Simulation summary

1. monoclinic NaAgF2 (P21/m, monoclinic), uniaxial strain ε = +1% along [100]: DD-RSH-CAM calculated smallest direct gap 6.144 eV
2. tetragonal ordered InAs0.8Sb0.2 (I-4m2, tetragonal): HSE06 calculated smallest direct gap 0.210 eV
3. monoclinic CuCdAlS3 (Cm, monoclinic): r2SCAN+SOC calculated smallest direct gap 1.089 eV
4. monoclinic Cu2GeS3 (Cc): GW (G₀W₀@HSE06) calculated smallest direct gap 0.952 eV; vs expt.: band gap 1.59 eV (exciton photoluminescence)
5. β-gallium monoselenide: GW (G₀W₀@r2SCAN) calculated smallest direct gap 2.206 eV; vs expt.: smallest direct gap 1.97 eV (powder, diffuse reflectance)
6. tetragonal Sc2GaN3 (I4/mmm, tetragonal), under biaxial strain of +1% in the (001) plane: HSE06 calculated smallest direct gap 1.590 eV, energy relative to the unstrained cell 2.431 meV/atom, mean in-plane stress, positive in tension 3.544 GPa
7. monoclinic tellurium(IV) oxide (C2/c, monoclinic): rVV10 calculated smallest direct gap 3.153 eV; vs expt.: TeO2 (alpha-TeO2 (paratellurite), P41212): smallest direct gap 3.79 eV (powder, diffuse reflectance spectroscopy)
8. tetragonal InAl2N3 (I-4m2, tetragonal), under biaxial strain of +1% in the (001) plane: vdW-DF-cx calculated smallest direct gap 1.717 eV
9. trigonal Sc3InGa2N6 (P3m1, trigonal), fixed Sc3InAl2N6 cell: PBEsol calculated smallest direct gap 0.956 eV
10. orthorhombic Na2InI3 (Immm, orthorhombic): LDA calculated smallest direct gap 2.120 eV
11. RbGaGeBrCl5 (P1): HSE06 calculated smallest direct gap 4.057 eV
12. orthorhombic MgCd2Te3 (Cmc21, orthorhombic), fixed MgHg2Te3 cell: HSE06 calculated smallest direct gap 2.133 eV